SrNbO2 (space group R-3m) / PET-OMat-S (machine-learned potential) / Hill-averaged shear modulus GH: 54.35 GPa / Hill Young's modulus EH: 144.7 GPa / maximum phonon frequency at Γ (simulation cell): 427.5 1/cm / Poisson's ratio (Hill): 0.331 / vL (polycrystal): 5.693 km/s / polycrystalline shear wave velocity: 2.859 km/s
Mg-Sc-Ru compound Mg3Sc4Ru (space group P4/mmm) / DFT-PBEsol / bulk elastic modulus: 61 GPa
Zn4HgO5 (zinc mercury oxide) (space group I4/m) / LAK / average volume per atom: 11 Å³/atom
stannite-type copper zinc tin sulfide, +3% uniaxial strain along [100] / DFT (r2SCAN) / average volume per atom: 20 Å³/atom [experimental value: unstrained Cu2ZnSnS4 (I-4): volume = 20.02 Å³/atom (293 K, diffraction)]
CaHgZnS3 (space group P3m1) / DFT (r2SCAN) / calculated density: 4.393 g/cc / mean nearest-neighbour distance: 2.473 angstrom / cell parameter a: 4.130 angstrom / lattice parameter c: 10.29 angstrom / ⟨d⟩ from the Ca site to its 4 NNs: 2.662 angstrom
Hg2Mn2SeTe3 (space group P3m1) / DFT-PBEsol (remark: not the ground state; without LO-TO splitting) / highest phonon wavenumber at q = 0 (without LO–TO splitting): 197 1/cm
BeZnSe2 (beryllium zinc selenide) (space group R3m), +2% uniaxial strain along [0001] / DFT (r2SCAN) / mean lateral strain ε_lat: -0.428 %
Pt2In2B (space group Immm) / DFT-PBEsol (remark: without LO-TO splitting) / highest phonon wavenumber at q = 0 (without LO–TO splitting): 520 1/cm